Simulation summary

Within HSE06, Ge1 In2 Te1 in I-42d is found to have a theoretical smallest direct gap of 0.40 eV and a theoretical fundamental gap including spin–orbit effects of 0.22 eV.
Ga4SnSb2Te in I-42m was studied in HSE06 with spin-orbit coupling where it matters, averaged at 300 K, over all directions, where its HSE06 mean hole effective mass m_h* equals 0.33 m_e.
Within r2SCAN+rVV10, B1 Mg1 Ru1 in Fddd is found to have an enthalpy of formation of -0.26 eV/atom.
Within PBEsol, CsCl-type PdIn is found to have a shear modulus of elasticity of 35 GPa and a modulus of elasticity in tension of 96 GPa.
a Hf1 N6 Ti5(010) slab in C2/m was studied in the study of adsorption in HSE06+D4 (starting from r2SCAN's structures), where its HSE06-D4 E_ad of H equals -0.20 eV, its HSE06-D4 adsorption energy of OH equals -1.638 eV and its HSE06-D4 adsorption energy of H relative to that of OH equals 1.44 eV.
a Cd2 Hg1(100) slab in I4/mmm was studied in r2SCAN+rVV10, where its work function equals 4.10 eV.
The (061) surface of TaMoB in Cmcm was studied in r2SCAN, where its work function equals 4.66 eV.
Within r2SCAN, Ce1 Co1 Ga1 in C2/m is found to have an atomic volume of 18.1 Å³/atom.
Within RPBE, the (0001) surface of Ba2Pt in R-3m (remark: on (0001), with the saddle 0.01 eV below the gas) is found to have a RPBE energy barrier for dissociative chemisorption of H2O(g) of 0.00 eV.
DyCuOSe in P4/nmm was studied in HSE06 (remark: 4f levels left out), where its theoretical smallest direct gap equals 2.38 eV.
Within r2SCAN, a He_{i} center in Al3 Y3 Zn2 in Cmcm is found to have a change in the cell's net magnetic moment due to a single helium interstitial of -0.55 μB.
Within r2SCAN, B3 N6 Na1 Sr4 in Im-3m is found to have a bulk modulus of 79 GPa.
Within r2SCAN+rVV10, monoclinic SrBiO3 is found to have a bulk modulus of 125 GPa.
Within HSE06, Ge1 Hg1 Te1 in Imm2 is found to have a theoretical E_gap of 0.00 eV.
Ba7 Fe1 O36 Ti20 in Cm was studied in r2SCAN+U, where its bulk modulus equals 151 GPa.
N1 Zn1 Zr2 in Cmcm was studied in r2SCAN, where its enthalpy of formation equals -1.15 eV/atom.
Within r2SCAN+rVV10, O6 Si2 Zr1 in C2/c is found to have an enthalpy of formation of -3.27 eV/atom.
Ca1 Li2 O4 Si1 in I-42m was studied in r2SCAN, where its depth of the hole polaron level equals 2.28 eV and its STH binding energy equals 0.729 eV.
A Ga_{Ge} center in Ca5 Ge3 O11 in P-1 was studied in r2SCAN, against HSE06's band edges, where its acceptor level position above E_v equals 1.59 eV and its depth of the deepest CTL from the closest band edge equals 1.59 eV.
Within r2SCAN, Au3 Cu2 in I4/mmm is found to have a shear modulus of elasticity of 27 GPa and a modulus of elasticity in tension of 76 GPa.
Within r2SCAN, calcite LuBO3 in R-3c is found to have an atomic volume of 11.3 Å³/atom. In experiments on it, the volume is 11.31 Å³/atom (diffraction).
Ag1 O48 Si23 in P1 was studied in r2SCAN, where its atomic volume equals 23.5 Å³/atom.
an As4 Ga4 Hg1 S1(30-2) slab in Cm (against: water) was studied in HSE06, as a correction to r2SCAN+rVV10 (remark: a learned potential puts a cut that couldn't be used 0.06 J/m² lower), where its ionization energy (HSE06) equals 5.45 eV and its HSE06 electron affinity equals 4.26 eV.
The (101) surface of TiS3 in P21/m was studied in r2SCAN+rVV10, where its surface formation energy equals 0.33 J m⁻².
Within r2SCAN, a V_{Cu}^{0} center in Cu2 Ge1 S3 in Imm2 is found to have a M_tot(with vacancy) − M_tot(pristine) of 0.00 μB.
Within r2SCAN+U, O8 Ti4 V1 in P1 is found to have a net magnetization of 0.00 μB/atom.
Al5 Fe6 Ga1 in Cmmm was studied in r2SCAN, where its theoretical density equals 5.84 g cm⁻³, its formation energy with respect to competing phases equals -4 meV/atom, its cohesive energy (E_coh) equals 4.30 eV/atom and its DOS(E_F) equals 0.22 per eV per atom.
Within r2SCAN+rVV10, In36 Re1 Se17 Te18 in P3m1 is found to have a bulk modulus of 29 GPa.
K1 Li1 S1 in P4/nmm was studied in r2SCAN, where its enthalpy of formation equals -1.43 eV/atom.
Pt1 Re1 Rh2 in P4/mmm was studied in r2SCAN, where its enthalpy of formation equals -0.16 eV/atom.
Zn2TeS in P-4m2 was studied in r2SCAN+rVV10, where its crystal elongation from the Wulff construction equals 1, its flatness of the Wulff construction equals 1.04, its Wulff area fraction of the main facet family equals 69 %, its mean specific surface energy of the Wulff polyhedron equals 0.452 J m⁻², its ΔE_f (5 nm particle) equals -0.600 eV/atom and its Wulff shape sphericity Ψ equals 0.91.
Within r2SCAN, Rh5 Ti6 W1 in Cmmm is found to have an enthalpy of formation of -0.71 eV/atom.